DFT results

crystal, symmetry, case, method, remark, result, experiment
B11 TiAg, P4/nmm, -, DFT (PBE), -, unit-cell edge length a 2.912 Å; lattice parameter c 8.232 Å; density 7.409 g cm⁻³; mean NN distance 2.851 Å; shortest Ag–X distance (X in the first shell) 2.912 Å; longest Ag–neighbour distance in the first coordination sphere 2.959 Å, a = 2.903 Å
CSi3, P-4m2, at 9 GPa, GFN1-xTB (tight binding), -, electronic DOS g(E_F) 0.116 states/eV per atom, -
monoclinic W3Ge2Si4, "Cm, No. 8", "+2.25% biaxial strain parallel to (100), zero out-of-plane strain", r2SCAN meta-GGA, -, direction-averaged in-plane stress σ_ip (positive for tension) 11.42 GPa, -
WMo, Cmmm, -, CHGNet 0.3.0 (machine-learned potential), -, total-energy difference E − E_Cmm2 -0.090 meV atom⁻¹, -
ScH2F, P4/mmm, -, PW91, -, CBM effective mass 1.04 m_e, -
monoclinic SnWO5, "Pm, No. 6", under 10 GPa pressure, WC, -, volume per atom 12.5 A^3/atom, -
hexagonal NbWSe4, "P-6m2, No. 187", -, vdW-DF, -, DOS within ~0.2 eV of E_F 0.514 states/eV per atom, -
orthorhombic TaSi2C3, "Imm2, No. 44", -, optB88-vdW, -, DOS within ~0.2 eV of E_F 0.216 states/eV per atom, -
monoclinic ZrSn3S6Te2, "Cm, No. 8", "+3.6% biaxial strain parallel to (001), zero out-of-plane strain", DFT (PBE), -, mean NN distance 2.639 Å; shortest Zr–X distance (X in the first shell) 2.528 Å; longest Zr–neighbour distance in the first coordination sphere 2.602 Å, -
cubic Mo6GaSb, "Pm-3, No. 200", -, PET-OMAD-S (machine-learned potential), -, lowest q = 0 optical phonon frequency ν_opt (minus sign if imaginary) 131.9 cm⁻¹, -
rocksalt zirconium monoboride, -, -, DFT (PBE), -, "C44 55.00 GPa; direction-averaged Drude plasma frequency 6.706 eV; product of resistivity and electron mean free path, averaged over directions 7.279 10⁻¹⁶ Ω m²; ν_H 0.279; longitudinal wave velocity of the polycrystalline aggregate 6.879 km/s; polycrystalline transverse sound velocity 3.810 km/s", -
Ag2Te, I4/mmm, -, DFT-LDA, doubtful: it includes the strain energy of another functional's geometry, heat of formation 0.11 eV atom⁻¹, "Ag2Te (monoclinic, P21/c): formation enthalpy = -36 kJ/mol (298 K)"